Simulation summary

BaCaAuAg (space group No. 216) / DFT-PBEsol / average volume per atom 27.4 Å^3/atom
NiGe (space group No. 198) / DFT (r2SCAN) / average volume per atom 12.7 Å^3/atom [measured: NiGe (Pnma): volume 13.40 Å³/atom (diffraction)]
Bi2O2Te (space group I4/mmm) / DFT (r2SCAN) / lowest zone-center optical phonon frequency (negative if imaginary) 20.50 cm^-1
KLi4NBr2 (space group No. 166) / hybrid DFT (HSE06) / calculated Eg 2.11 eV